First-principles data

Formula & Symmetry & experiment & Functional & Formation enthalpy [eV atom⁻¹] \\
\hline
yttrium hexaboride & #123 & - & r2SCAN meta-GGA & -0.46 \\
Ag2 Ba1 Ge1 Sn1 & #107 & - & DFT (PBEsol) & -0.40 \\
ordered Hg$_{0.5}$Zn$_{0.5}$I$_2$ & #11 & - & vdW-DF-cx & -0.39 \\
LiNiPdGe & Pnma & - & r2SCAN meta-GGA & -0.42 \\
C1 Sb1 Y3 & #63 & - & r2SCAN meta-GGA & -0.83 \\
Cd5 La3 Pt1 & #189 & - & DFT (PBEsol) & -0.46 \\
Li1 Sb1 Se2 & #15 & - & HSE06 hybrid DFT & -0.69 \\
F4 O1 Sn1 Ti1 & #75 & - & r2SCAN meta-GGA & -3.01 \\
MnP-type platinum monogermanide & - & formation enthalpy -90.79 kJ/mol (direct synthesis calorimetry) & r2SCAN meta-GGA & -0.47 \\
Ge2 H6 Mg6 Ni1 & #164 & - & r2SCAN meta-GGA & -0.21 \\
Pb3OF4 & Imm2 & - & r2SCAN meta-GGA & -2.16 \\
Na1 P1 Sr1 & #129 & - & r2SCAN meta-GGA & -0.96 \\